DFT results

Q: What does r2SCAN give for Ba3Mn2Ni4As6 [I4mm, no. 107]?
A: The calculated band gap is 0.0 eV.

Task: estimate the HSE06 result for LiCrGeO4 [P-4m2, no. 115].
Answer: calculated band gap 4.3 eV

Q: What does PBE give for DyOCl [P4/nmm] (remark: 4f levels left out)?
A: The calculated band gap is 5.2 eV.
As measured, DyOCl (P4/nmm) has an optical gap of 5.72 eV (tetragonal PbFCl-type, powder, diffuse reflectance spectroscopy).

Task: estimate the GW (G₀W₀@r2SCAN) result for YH3 (yttrium trihydride) [P6_3, no. 173].
Answer: calculated band gap 1.3 eV
In experiments on YH3 (hexagonal, P-3c1), the optical gap is 2.63 eV.